{"formula": "HfSiS4(001)", "sg": "C2/m, #12", "xc": "r²SCAN+rVV10", "surface energy [J/m²]": 0.1}
{"formula": "K2Ac2Bi2O", "sg": "I4/mmm, #139", "xc": "r²SCAN+rVV10", "magnetic moment [μB per atom]": 0.0}
{"formula": "Re3As7", "sg": "Im-3m, #229", "case": "compare: mixture", "xc": "LDA", "volume in LDA [Å³ per atom]": 16.46, "formation energy in LDA [eV per atom]": -0.130, "expt.": "volume 16.54 Å³/atom (diffraction), formation enthalpy -22.8 kcal/mol (298 K)"}
{"formula": "ordered Mg0.5Zn2.5N2", "sg": "Pmmn, #59", "xc": "r²SCAN", "density [g/cm³]": 5.78, "cohesive energy [eV/atom]": 2.97, "states at Fermi level [per eV per atom]": 0.00}
{"formula": "Li3P(111)", "sg": "Fm-3m, #225", "xc": "r²SCAN+rVV10", "ionization energy [eV]": 3.0}
{"formula": "TaO(PO4)", "sg": "C2/c", "xc": "r²SCAN", "density [g/cm³]": 5.45, "energy above competing phases [meV/atom]": 20, "cohesive energy [eV/atom]": 6.44}
{"formula": "LaRu3B2", "sg": "P6/mmm, #191", "xc": "GGA-PBE", "magnetic moment [μB per atom]": 0.0}
{"formula": "HfZrSb", "sg": "I4/mmm", "xc": "r²SCAN", "formation energy [eV per atom]": -0.6}
{"formula": "α-SnS", "sg": "Pnma", "xc": "r²SCAN+rVV10", "calculated band gap [eV]": 1.0, "expt.": "band gap 1.06 eV (single crystal, XPS and inverse photoemission)"}
{"formula": "Pa2O5", "sg": "C2/c, #15", "xc": "GGA-PBE", "formation energy [eV per atom]": -3.5}
{"formula": "CaMgSi2O6", "sg": "P-1, #2", "case": "He interstitial defect", "xc": "r²SCAN", "binding energy of one added He atom [eV]": -0.82, "volume that one added He atom takes up [Å³]": 2.9, "change of the cell's net moment with one He atom added [μB]": 0.00}
{"formula": "LAU-type SiO2 at 245 K and 1 bar", "xc": "PBE-D3(BJ)", "energy above the quartz form [kJ/mol per T]": 11.5}
{"formula": "NaBaScSi2O7", "sg": "P21/m", "xc": "r²SCAN+U, at the excited state's structure", "depth of Eu²⁺'s 5d level below the conduction band [eV]": 0.80}
{"formula": "K2H7F9(001)", "sg": "P1, #1", "xc": "r²SCAN+rVV10", "surface energy [J/m²]": 0.2}
{"formula": "InP, doped with 10^18.4 cm⁻³ Mg, grown at 1000 °C with anion share 0.7", "xc": "VASP (PBEsol with hybrid band edges)", "log10 of the holes per cm³": 18.14, "acceptor level [eV]": 0.0331, "log10 of the compensating charge per cm³": 17.72, "log10 of the solubility per cm³": 19.05, "supersaturation [eV]": -0.164}
{"formula": "Li2BeO2", "sg": "I-42d", "case": "(103) surface", "xc": "r²SCAN", "surface energy [J/m²]": 1.2}